Ga1 O4 V1 (I4̄, no. 82) / PET-OMat-S (machine-learned potential) / volume 21 Å³/atom
Ag1 Cs1 Rb1 Sb1 (P2₁/m, no. 11) / DFT-r2SCAN / volume 40 Å³/atom
Fe2 Ni1 Pt5 (I4/mmm, no. 139) / EAM (force field) / volume 13 Å³/atom
Bi1 F6 Ni1 Rb1 (P3, no. 143) / CHGNet 0.3.0 (machine-learned potential) / volume 19 Å³/atom
Be1 Hg3 S2 Se2 (Fmm2, no. 42), (001)-plane biaxial strain: +1% / SevenNet-0+D3(BJ) (machine-learned potential) / volume 24 Å³/atom
Li1 Sb1 Sr1 (P4/nmm, no. 129) / DFT-r2SCAN / volume 28 Å³/atom; vs expt.: Li1 Sb1 Sr1 (Pnma): volume = 27.29 Å³/atom (diffraction)
Cs1 La1 S1 Se1 (R3m, no. 160) / DFT-HSE06 / volume 34 Å³/atom
Pb2MgSSe2 (Imm2) / DFT-PBEsol / volume 25 Å³/atom
Ga1 In1 Se2 Te1 (Cm, no. 8), (001)-plane biaxial strain: -0.75% / optPBE-vdW / volume 29 Å³/atom
Ga1 Ir4 Mg1 Zn2 (P4/mmm, no. 123) / DFT-r2SCAN / volume 14 Å³/atom
SrH2PbO2BrCl (Cm), +2% uniaxial strain along [100] / PET-OMat-S (machine-learned potential) / volume 20 Å³/atom
CuAuO2 (R-3m) / rev-vdW-DF2 / volume 14 Å³/atom
Co3 Ni1 Sn1 Y1 (P2/m, no. 10) / DFT-PBEsol / volume 15 Å³/atom
Ca1 O6 P2 (C2/m, no. 12) / DFT-PBEsol / volume 13 Å³/atom; vs expt.: Ca1 O6 P2 (Cc): volume = 12.78 Å³/atom (273 K, diffraction)
O4 Pb2 Sn1 (P1, no. 1) / vdW-DF3-opt1 / volume 18 Å³/atom
LaAlSi2 (P-3m1) / PET-MAD-S 1.6 (machine-learned potential) / volume 22 Å³/atom; vs expt.: volume = 21.80 Å³/atom (diffraction)